SiGe7 (P3m1), -4.5% uniaxial deformation along [0001] by PET-OMAD-S (machine-learned potential) (remark: without LO-TO splitting) => top zone-centre optical mode 401 cm-1
Ag5SbS4 (Cmc21), under biaxial strain of +1% in the (010) plane by DFT (PBEsol) => cell parameter a 7.766 Å, cell length b 11.99 Å, c 8.646 Å, theoretical density 6.513 g/cm³, mean NN distance 2.476 Å, min. S–1NN distance 2.454 Å [observed: Ag5SbS4 (Cmc21): a = 7.84, b = 12.47, c = 8.54 Å (diffraction, on the paper's own axes); unstrained Ag5SbS4 (stephanite, orthorhombic, Cmc21): density = 6.25 g/cm³]
Al8NaBa (C2/m), fixed BaSrAl8 cell by DFT (PBE) => computed energy gap 0.00 eV
ZnMgO2 (P4mm), +1.5% uniaxial deformation along [001] by GW (G₀W₀@PBE) => computed energy gap 3.52 eV [observed: Mg0.5Zn0.5O (alloy): band gap = 4.5 eV (film, metastable solid solution)]
GaAlNP (Pmc21), +0.75% biaxial strain in the (001) plane by DFT (PBEsol) => energy relative to the unstrained structure 1.269 meV/atom, average in-plane stress (tensile positive) 1.850 GPa
yavapaiite-type MoBaP2O8 by DFT (PBE) => magnetic moment per atom 0.17 μ_B/atom
NiHgPd2O4 (C2/m) by WC (remark: doubtful: it includes the strain energy of another functional's geometry) => formation energy per atom -0.38 eV atom⁻¹
rock-salt NdSe (Fm-3m) by AM05+SOC => magnetic moment per atom 1.85 μ_B/atom
Al8AsP3Sb4 (R3m), at 1.5 GPa by DFT (PBEsol) => cell parameter a 8.190 Å, c 20.18 Å, theoretical density 3.700 g/cm³, mean NN distance 2.444 Å, min. P–1NN distance 2.365 Å, longest P–X distance (X = first-shell neighbor) 2.457 Å
Al2YLaO6 (P-3m1) by DFT (PBEsol) => computed lowest direct band-gap energy E_dir 3.543 eV
InHF2 (P4/mmm), under biaxial strain of -1.5% in the (001) plane by GW (G₀W₀@PBE) => computed lowest direct band-gap energy E_dir 4.725 eV
MoGeSi (P4mm) by MACE-MPA-0 (machine-learned potential) => single-crystal elastic constant C44 133.3 GPa, νH 0.202, polycrystalline longitudinal sound velocity 7.114 km s⁻¹, transverse acoustic velocity vT in polycrystalline form 4.346 km s⁻¹, θD^el 585.9 K
PbGe (F-43m), fixed SnGe cell by r2SCAN meta-GGA => density of states within about 0.2 eV of the Fermi energy 0.098 states/eV per atom
Sn8AuPd (C222), under biaxial strain of +0.75% in the (001) plane by PET-OMat-S (machine-learned potential) => energy relative to the unstrained structure 0.670 meV/atom, average in-plane stress (tensile positive) 0.573 GPa
Ni6BSi2 (P-62m) by DFT (PBE) => density of states within about 0.2 eV of the Fermi energy 0.458 states/eV per atom
ZrHf3O8 (P-4m2), on the lattice of ZrTi3O8 by optB88-vdW (remark: doubtful) => directionally averaged hole effective mass (harmonic mean) 0.972 m₀
tetragonal TiPbO3 (P4mm), +0.8% uniaxial deformation along [110] by DFT (PBEsol) => directionally averaged hole effective mass (harmonic mean) 0.470 m₀, energy relative to the unstrained structure 0.486 meV/atom, σ (uniaxial, tension positive) 1.363 GPa
VZrHfN3 (P3m1) by PBE+D3(BJ)-ATM+SOC (remark: doubtful) => computed energy gap 0.00 eV
Au4NBr (P-43m) by PET-OMat-S (machine-learned potential) (remark: without LO-TO splitting) => top zone-centre optical mode 603 cm-1
CoPtIr2Si4 (Pm) by DFT (PBEsol) (remark: doubtful: it includes the strain energy of another functional's geometry) => formation energy per atom -0.70 eV atom⁻¹
TaZr3S8 (P2/m) by GFN1-xTB (tight binding) (remark: doubtful: it relaxed to a cell whose proportions differ from the given one's by over 8%) => volume 19.8 Å³/atom
Ga2Ag2TaSc (Pmc21) by r2SCAN meta-GGA => density of states within about 0.4 eV of the Fermi energy 0.366 states/eV per atom
D022 Al3Ta by DFT-LDA => density of states within about 0.2 eV of the Fermi energy 0.146 states/eV per atom
AlGa3As3Sb (P3m1) by HSE06 hybrid DFT => computed energy gap 0.38 eV